How well do first-principles methods describe C4H12I5N (C2/c)?

Volume
- calculated, r2SCAN+rVV10: 16.51 Å³/atom
- measured: 17.30 Å³/atom (296 K, diffraction)